[PBEsol+D3(BJ)] half-Heusler LiZnAs in F-43m: volume = 16 Å³/atom
[HSE06 hybrid DFT] NaSbSe2 in R-3m, -1.5% biaxial strain in the (11-20) plane: minimum optical phonon frequency ω_min at the Γ point (imaginary modes negative) = 24.59 cm-1
[optB88-vdW] Cd1 Pb2 Sn1 Te4 in No. 99, -1.6% biaxial strain in the (110) plane: volume = 33 Å³/atom
[MACE-MPA-0 (machine-learned potential)] ordered Ta0.5Nb0.5As2 in No. 8, -3% uniaxial strain along [001]: strain-induced change in total energy = 9.350 meV per atom, axial stress under uniaxial loading (tensile positive) = -5.424 GPa
[DFT (PBEsol)] ordered Sn0.5Ge1.5C in No. 156, +1.6% biaxial strain in the (0001) plane, other dimensions held (remark: without LO-TO splitting): highest Γ-point phonon frequency = 631 cm-1
[HSE06 hybrid DFT] Hf1 N4 Ta1 Zr2 in No. 10: calculated band gap Eg = 0.0 eV
[HSE06 hybrid DFT] Pb1 Sn3 Te4 in No. 65: calculated band gap Eg = 0.3 eV
[PET-OMAD-S (machine-learned potential)] Hf1 Ir1 Nb1 Ta1 in No. 216: shear modulus (VRH average) = 80.67 GPa, polycrystalline Young's modulus (Hill) = 213.0 GPa, elastic stiffness c11 = 323.0 GPa, elastic stiffness c12 = 134.2 GPa, elastic stiffness c44 = 72.64 GPa, Poisson's ratio (Hill) = 0.320
[DFT (PBEsol)] B1 C1 K1 in No. 194: shear modulus (VRH average) = 102.1 GPa, polycrystalline Young's modulus (Hill) = 241.1 GPa, elastic stiffness c11 = 392.2 GPa, elastic stiffness c12 = 65.67 GPa, elastic stiffness c13 = -0.35 GPa, elastic stiffness c33 = 257.6 GPa
[DFT (PBEsol)] Ag1 Ga1 Mg1 S1 Se2 in No. 1: volume = 24 Å³/atom
[DFT (PBEsol)] Ca2YLuCo4Ge4 in C2/m: volumetric mass density = 6.760 g/cm^3, avg. NN distance rNN = 2.560 Å, unit-cell parameter a = 16.27 Å, cell parameter along the b axis = 4.106 Å, lattice parameter c = 7.119 Å, β angle of the conventional unit cell = 115.9 °
[DFT (PBEsol)] Co1 Ni1 Ta4 in No. 97, +0.5% uniaxial strain along [001]: volume = 15 Å³/atom
[PET-OMat-S (machine-learned potential)] Ag1 Ti2 in No. 139: ΔHf = -0.1 eV per atom [experiment: formation enthalpy -6.901 kJ/mol (powder, direct synthesis calorimetry)]
[r2SCAN meta-GGA] Ca1 Ge1 Hf1 O5 in No. 15 (remark: without LO-TO splitting): highest Γ-point phonon frequency = 870 cm-1
[DFT-LDA] ordered Hf0.5Zr0.5S2 in No. 10: largest normal-mode wavenumber at the simulation cell's Brillouin-zone center = 344.1 cm-1
[r2SCAN meta-GGA] Cu2 S4 Sn1 Zn1 in No. 111, -2.4% biaxial strain in the (001) plane: (001) out-of-plane strain = 2.953 %
[HSE06 hybrid DFT] As1 F1 O3 S1 in No. 11: ΔHf = -1.3 eV per atom
[PET-MAD-S 1.6 (machine-learned potential)] Hg2 Li1 S1 Se3 Tl1 in No. 8: shear modulus (VRH average) = 13.64 GPa, polycrystalline Young's modulus (Hill) = 36.60 GPa, largest normal-mode wavenumber at the simulation cell's Brillouin-zone center = 365.9 cm-1, enthalpy of mixing ΔH_mix from the I-42m end members LiHg2TlS4 and LiHg2TlSe4 = 0.850 meV per atom, Poisson's ratio (Hill) = 0.341, polycrystalline longitudinal elastic wave velocity vl = 2.923 km/s
[HSE06+BSE] HfSiO4 in I41/amd, +1.5% biaxial strain in the (001) plane: binding energy of the first direct exciton = 1.069 eV, lowest optically allowed excitonic transition energy = 6.319 eV, RI at 589 nm (incl. excitons) = 2.018
[PET-MAD-S 1.6 (machine-learned potential)] Ca2 Hf1 P3 Sb1 Zr1 in No. 6: bulk elastic modulus = 76 GPa
[r²SCAN+D3(BJ)] KRbRuO2Cl4 in I-4m2: calculated band gap Eg = 1.7 eV
[r2SCAN meta-GGA] Zn2NH in R-3m: volume = 10 Å³/atom
[r2SCAN meta-GGA] In1 Pb1 Sb2 in No. 166: volume = 30 Å³/atom
[r2SCAN meta-GGA] Mg2 Mn2 S3 Se1 in No. 160 (remark: not the ground state): minimum optical phonon frequency ω_min at the Γ point (imaginary modes negative) = 41.74 cm-1
[revTPSS] Cd2 Pb1 Sb4 Sn1 in No. 82: density of electronic states g(E) within roughly 0.4 eV on either side of the Fermi level = 0.138 states/eV per atom
[HSE06+D3(BJ)] Cd6 S5 Te1 in No. 8: volume = 25 Å³/atom
[optB88-vdW] Al1 Ga2 In1 Sb4 in No. 111, +1% biaxial strain in the (001) plane: strain-induced change in total energy = 1.227 meV per atom, average in-plane normal stress (+ tensile, − compressive) = 0.635 GPa
[HSE06 hybrid DFT] HfZrMo4 in F-43m: minimum optical phonon frequency ω_min at the Γ point (imaginary modes negative) = 145.0 cm-1
[HISS+SOC] HfZrCo2Cd in C2: volume = 17 Å³/atom
[DFT (PBEsol)] MgPb2Sn3Te6 in C2/m: ΔHf = -0.4 eV per atom
[AM05] LaHf2Ga2 in I4/mmm: volume = 23 Å³/atom
[TASK] Al2 O7 Si2 in No. 12: CBM effective mass = 0.45 m_0